First-principles data

- Zn2CdSnO4 (P4mm): MACE-MPA-0 (machine-learned potential) cell volume per atom 16 Å³/atom
- Cs<sub>2</sub>BaSnI<sub>6</sub> (P4/m), biaxial ε<sub>∥</sub> = -1%, (001) plane: PET-MAD-S 1.6 (machine-learned potential) cell volume per atom 51 Å³/atom
- Ga<sub>2</sub>AlAs<sub>3</sub> (Imm2), biaxial ε<sub>∥</sub> = +1%, (001) plane: GFN1-xTB (tight binding) cell volume per atom 23 Å³/atom
- InBNAs (P3m1): rev-vdW-DF2 cell volume per atom 16 Å³/atom
- RuW<sub>2</sub>NbO<sub>8</sub> (Cmmm), at 12 gigapascals: PBE cell volume per atom 11 Å³/atom
- rock-salt VN (Fm-3m): LDA cell volume per atom 8 Å³/atom [experiment: volume = 8.79 Å³/atom (diffraction)]
- GaAlAs<sub>2</sub> (P3m1): PBEsol cell volume per atom 23 Å³/atom
- Nb<sub>2</sub>TiVO<sub>8</sub> (Cm), biaxial ε<sub>∥</sub> = -0.8%, (001) plane: MACE-MPA-0 (machine-learned potential) cell volume per atom 13 Å³/atom